Computed values

(110) PtPd2Cu surface [Cmcm], film 10.8 angstroms in thickness; hybrid DFT (HSE06); WF: 4.98 eV
CaBiO2I [Cmcm], substitutional F on the O site (F_{O}), 1 in every 12 substituted; DFT (r2SCAN); lattice constant a: 5.841 Å; unit cell dimension b: 13.20 Å; cell length c: 5.678 Å; average bond length at the dopant site (4 nearest neighbors): 2.422 Å; atomic volume change ΔΩ/Ω0: 0.725 %
Ba8SrPt4 [P-1], neutral Ba interstitial (Ba_{i}), cell size N_atoms = 26; hybrid DFT (HSE06); density of states within about 0.4 eV of the Fermi energy: 0.607 states/eV per atom
Sc5PSe4 [I4/m], substitutional Br on the Se site (Br_{Se}), 1 in every 12 substituted; DFT (LDA); density of states within about 0.4 eV of the Fermi energy: 0.528 states/eV per atom
Ca3Ag2Zn [C2/m], substitutional Li on the Ag site (Li_{Ag}), 1 in every 8 substituted; DFT (r2SCAN); energy of substitution: 0.51 eV
MnNi2Cu [I4/mmm]; PBEsol+DMFT; max. long-lived d moment (PM state): 3.341 μ_B; maximum instantaneous local moment of a d shell: 3.535 μ_B
barium nickelate (BaNiO3) [P6_3mc]; DFT (PBEsol); lattice constant a: 5.587 Å; cell length c: 4.792 Å [experimental value: a = 5.631, c = 4.808 Å (diffraction)]
Mn27Co2 [Cm], near configuration; DFT (r2SCAN) (remark: doubtful); density of states within about 0.4 eV of the Fermi energy: 0.769 states/eV per atom; spin polarisation near the Fermi level: -3.90 %; total spin magnetic moment of the cell: 29.06 μ_B; highest spin magnetic moment among all atomic sites: 3.896 μ_B; pairwise interaction energy ΔE_int (positive = repulsive): -1.545 eV
MoIr3Al2 [P4/mmm], (110) surface, 8.1 Å film; hybrid DFT (HSE06); WF: 4.83 eV
MgY2Ag [P4/mmm], (110) surface, 13.0 Å film; PET-OMat-S (machine-learned potential); surface formation energy: 0.88 J m⁻²
In7AlP4As4 [Pm], neutral In vacancy (site 7 of 7), 32-atom cell, from the pure elements; r²SCAN+D3(BJ)-ATM; energy of formation: 4.20 eV
Ba3P2O8 [R-3m], substitutional Sc on the Ba site (Sc_{Ba}) (6-fold site), doped with 16.7% scandium; hybrid DFT (HSE06); lattice constant a: 5.549 Å; cell length c: 20.87 Å; atomic volume change ΔΩ/Ω0: -3.239 %
Pt2SSe3 [Cm]; rVV10; volume per atom: 21.2 A^3/atom
Zr2TiMoSe8 [C2/m]; r²SCAN+rVV10; lattice constant a: 12.28 Å; unit cell dimension b: 7.219 Å; cell length c: 8.762 Å; crystal density: 5.739 g/cm3; average distance from each atom to its closest neighbor: 2.589 Å; conventional unit-cell parameter β: 134.5 °
Nb8Ta3AlMo4 [Pm-3m]; DFT (r2SCAN); crystal density: 10.22 g/cm3; average distance from each atom to its closest neighbor: 2.814 Å; lattice constant a: 6.509 Å; mean bond length at the Al site for 8-fold coordination: 2.827 Å; mean bond length at the Ta site for 8-fold coordination: 2.816 Å
NbWSnS6 [Cm], sheet, 1-layer slab; HSE06+D3(BJ); density of states within about 0.2 eV of the Fermi energy: 0.283 states/eV per atom
Pb2Ti4O9F2 [C2/m], neutral O-site vacancy (V_{O}) (site 3 of 5), relative to the pure elements, supercell of 34 atoms; DFT (PBEsol); energy of formation: 5.11 eV
TiPt4Se8Te2 [P3m1], neutral antisite Te on the Pt sublattice (Te_{Pt}) (site 3 of 4), cell size N_atoms = 45; rVV10; mean radial displacement of the defect's first coordination shell (positive outward): 0.238 Å; maximum host-atom displacement: 0.246 Å
LaSn2Sb [P4/mmm], substitutional Cd on the Sb site (Cd_{Sb}), 1 in every 8 substituted; r²SCAN+D3(BJ); energy of substitution: 0.29 eV
(100) NiCu2Si surface [I-4m2], film 9.0 angstroms in thickness; DFT (LDA) (remark: doubtful: it includes the strain energy of another functional's geometry); surface formation energy: 1.94 J m⁻²
InBi [P-6m2], Hg substituting for In, 1 in 18; DFT (r2SCAN); lattice constant a: 3.452 Å; cell length c: 5.793 Å; average bond length at the dopant site (12 nearest neighbors): 3.614 Å; atomic volume change ΔΩ/Ω0: 1.367 %
Ta2VW3 [P4/mmm]; mBEEF; density of states within about 0.2 eV of the Fermi energy: 0.762 states/eV per atom
rubidium chloride (RbCl) [R3m], substitutional Sr on the Rb site (Sr_{Rb}) (site 1 of 2), 1 in every 14 substituted; hybrid DFT (HSE06); calculated widest band gap in the vicinity of the Fermi level: 5.653 eV; total spin magnetic moment of the cell: 1 μ_B; highest spin magnetic moment among all atomic sites: 0.011 μ_B [experimental value: undoped RbCl (NaCl type, Fm-3m): band gap 8.2 eV]
CoAuSn4, (10-10) film, ~8 Å slab cut parallel to {211} of the cubic parent structure, with Sb occupying the outermost Sn sites; DFT (LDA) (remark: doubtful: a label or description may not fit the structure that was computed); WF: 4.52 eV
neodymium ruthenate (Nd2Ru2O7) [I4_1/amd], substitutional N on the O site (N_{O}) (next to 4 Nd), 1 in every 28 substituted; DFT (PBEsol); lattice constant a: 7.213 Å; cell length c: 10.20 Å; average bond length at the dopant site (4 nearest neighbors): 2.183 Å; atomic volume change ΔΩ/Ω0: -0.144 %
ZrTaC [C2/m]; r²SCAN+SOC; density of states within about 0.2 eV of the Fermi energy: 0.541 states/eV per atom
La2Au4GaSi3 [P-4m2], neutral antisite La on the Au sublattice (La_{Au}) (site 1 of 3), relative to the pure elements, supercell of 30 atoms; PET-OMat-S (machine-learned potential); energy of formation: 1.53 eV
Ba3InSe4Cl [I4/mcm], neutral In-site vacancy (V_{In}), cell size N_atoms = 36; DFT (PBEsol); total spin magnetic moment of the cell: 1 μ_B; highest spin magnetic moment among all atomic sites: 0.365 μ_B
TiTe4 [P4/mcc]; DFT (PBEsol) (remark: without LO-TO splitting); top zone-centre optical mode: 284 cm^-1
Cd6Te4SSe [Cm]; DFT (LDA); conduction-band effective mass: 0.05 mₑ
ScTiPd3Au4 [Cm]; DFT (PBEsol); volume per atom: 16.0 A^3/atom
LaIn3Bi2 [C2/c]; WC (remark: doubtful: it includes the strain energy of another functional's geometry); heat of formation: -0.32 eV/atom